Formula, Symmetry, System, Theory, Result, experimental value
cubic NiCr2O4, "Fd-3m, #227", -2.25% [001] uniaxial strain, DFT (LDA), density of electronic states g(E) within roughly 0.4 eV on either side of the Fermi level 0.602 states/eV per atom; near-EF spin polarization 85.38 %; highest spin moment of any atom 2.534 Bohr magnetons, "unstrained NiCr2O4 (Fddd): ordered moment 1.83 μB (for Ni, 2 K, neutron powder diffraction)"
orthorhombic ZrHf2TaSi8, "C222, #21", in the ZrTi2TaSi8 lattice, DFT (r2SCAN), density of electronic states g(E) within roughly 0.4 eV on either side of the Fermi level 0.222 states/eV per atom, -